Simulation summary

Measurements on HfO3Sr (Pnma) find a band gap of 6.1 eV (film, spectroscopic ellipsometry). cubic perovskite HfO3Sr was studied in HSE06, where its calculated smallest valence-to-conduction band gap at the same k-point equals 5.688 eV.
As measured, unstrained GeMgO3 (Pbca) has an optical gap of 5.68 eV (polycrystal, 295 K, diffuse reflectance). Within HSE06, GeMgO3 in #155 (ε_biax = +1.2% in the (0001) plane) is found to have a calculated smallest valence-to-conduction band gap at the same k-point of 4.734 eV.
Measurements on BN (hexagonal layered, P63/mmc) find a smallest direct gap of 6.36 eV (film, 300 K, photocurrent excitation spectroscopy). Within GW (G₀W₀@PBE), h-BN (at 3 GPa) is found to have a calculated smallest valence-to-conduction band gap at the same k-point of 4.851 eV.
Measurements on Te (P3221) find a band gap of 0.33 eV. Within HSEsol, t-Te is found to have a calculated smallest valence-to-conduction band gap at the same k-point of 0.601 eV.